Simulation summary

BN (space group F$\bar{4}$3m), (001) plane strained biaxially by -4.5%, remaining dimensions unchanged by revTPSS → computed minimum vertical band gap 9.373 eV; vs expt.: BN (hexagonal (layered), P63/mmc): smallest direct gap 6.42 eV (film, 300 K, photocurrent excitation spectroscopy)
GaBPSb (space group P3m1), +1% biaxial strain in the (0001) plane by B3PW91 → computed minimum vertical band gap 1.867 eV
zinc blende GaAs (space group F$\bar{4}$3m), under uniaxial strain of +2.4% in the [110] direction, other dimensions fixed by LDA → computed minimum vertical band gap 0.186 eV; vs expt.: unstrained GaAs (F-43m): band gap 1.43 eV (bulk)
TiNiSi (space group F$\bar{4}$3m) by GW (G₀W₀@PBE) → computed minimum vertical band gap 2.075 eV
Na$_2$HgI$_4$ (space group P$\bar{4}$2m), lattice fixed to that of Ag$_2$HgI$_4$ by PBEsol → computed minimum vertical band gap 1.655 eV
rutile SnO$_2$ by PBEsol → computed minimum vertical band gap 0.876 eV; vs expt.: band gap 3.5 eV (n-type electrode)
alpha-BeSO$_4$, (001) biaxial strain, ε = +2% by GW (G₀W₀@PBE) → computed minimum vertical band gap 10.37 eV
Li3Sb (space group Fm-3m), -0.8% uniaxial strain along [110] by GW (G₀W₀@PBEsol) → computed minimum vertical band gap 3.242 eV; vs expt.: Li3Sb (Fm-3m): smallest direct gap 3.1 eV (film, optical)
rock salt KCl, at a pressure of 2 GPa by GW (G₀W₀@PBE) → computed minimum vertical band gap 8.327 eV; vs expt.: KCl (Fm-3m) at ambient pressure: band gap 8.4 eV (direct)
vacancy-ordered double perovskite Cs2SnCl6 (space group Fm-3m), +1% biaxial strain in the (001) plane, other dimensions held by LDA → computed minimum vertical band gap 2.490 eV; vs expt.: unstrained Cs2SnCl6 (Fm-3m): optical gap 4.89 eV (powder, diffuse reflectance)
rock-salt CaS (space group Fm-3m), at 2 GPa by r²SCAN → computed minimum vertical band gap 3.605 eV; vs expt.: CaS (Fm-3m) at ambient pressure: smallest direct gap 5.3 eV
CaZn2P2 (space group P-3m1) by r2SCANh → computed minimum vertical band gap 2.079 eV
NaInS$_2$ (space group R$\bar{3}$m) by LDA → computed minimum vertical band gap 1.925 eV
CdZnSSe (space group P3m1) by BLYP → computed minimum vertical band gap 0.974 eV; vs expt.: Cd0.5Zn0.5S0.5Se0.5 (wurtzite, P63mc): band gap 2.43 eV (film, 300 K, optical transmission)
ZrPtGe (space group F$\bar{4}$3m) by GW (G₀W₀@PBE) → computed minimum vertical band gap 2.431 eV
Föppl-structure LiO, at a pressure of 6 GPa by GW (G₀W₀@PBE) → computed minimum vertical band gap 5.463 eV; vs expt.: LiO (P63/mmc) at ambient pressure: optical gap 3.0 eV (powder, 295 K, UV/Vis diffuse reflectance)
B2 CsCl, at a pressure of 1.5 GPa by HSE06 → computed minimum vertical band gap 6.516 eV; vs expt.: CsCl (CsCl type, Pm-3m) at ambient pressure: band gap 8.3 eV (mostly low-temperature values)
galena (PbS), (001) biaxial strain, ε = +1% by PBE+SOC → computed minimum vertical band gap 0.274 eV; vs expt.: unstrained PbS (rocksalt, Fm-3m): smallest direct gap 0.41 eV (300 K)
delafossite LaCuO2 (space group R-3m) by PBE+U → computed minimum vertical band gap 3.136 eV
Y$_2$InN$_3$ (space group P$\bar{3}$m1) by GW (G₀W₀@PBE) → computed minimum vertical band gap 2.665 eV
zinc blende BP (space group F$\bar{4}$3m), (111) biaxial strain, ε = -1.5% by GFN1-xTB (tight binding) → computed minimum vertical band gap 2.919 eV; vs expt.: BP (F-43m): smallest direct gap 4.25 eV (film, photo- and electroreflectance)
ordered InP$_{0.75}$Sb$_{0.25}$ (space group I$\bar{4}$2m) by HSEsol → computed minimum vertical band gap 0.883 eV
NaYSe$_2$ (space group R$\bar{3}$m), lattice fixed to that of NaYS$_2$ by LAK → computed minimum vertical band gap 3.235 eV
wurtzite ZnO (space group P6$_3$mc), (0001) biaxial strain, ε = +1% by AM05 → computed minimum vertical band gap 0.808 eV; vs expt.: unstrained ZnO (adamantine, P63mc): band gap 3.3 eV (300 K)
antifluorite Na$_2$Te, at a pressure of 6 GPa by HSE06@PBE → computed minimum vertical band gap 3.489 eV
c-BAs, at a pressure of 3 GPa by LDA → computed minimum vertical band gap 3.366 eV; vs expt.: BAs (F-43m) at ambient pressure: smallest direct gap 4.12 eV (298 K, ellipsometry)
rock salt LiI by HSE06 → computed minimum vertical band gap 5.279 eV; vs expt.: band gap 6.1 eV (rock salt, mostly low-temperature values)
rock salt SrS (space group Fm$\bar{3}$m), at a pressure of 2 GPa by PBE → computed minimum vertical band gap 2.945 eV; vs expt.: SrS (NaCl structure, Fm-3m) at ambient pressure: smallest direct gap 4.83 eV (2 K, at X)
Sr$_2$NH (space group R$\bar{3}$m), [11$\bar{2}$0] axis strained uniaxially by +1.2% by PBEsol → computed minimum vertical band gap 1.766 eV
AlB$_2$N$_2$P (space group P3m1), (0001) plane strained biaxially by +1.5%, remaining dimensions unchanged by PBE → computed minimum vertical band gap 1.254 eV
B2NP (space group P-4m2), -1% uniaxial strain along [001] by HSE06@PBE → computed minimum vertical band gap 1.332 eV
ordered AlAs$_{0.5}$Sb$_{0.5}$ (space group P$\bar{4}$m2), at a pressure of 3 GPa by PBEsol → computed minimum vertical band gap 0.614 eV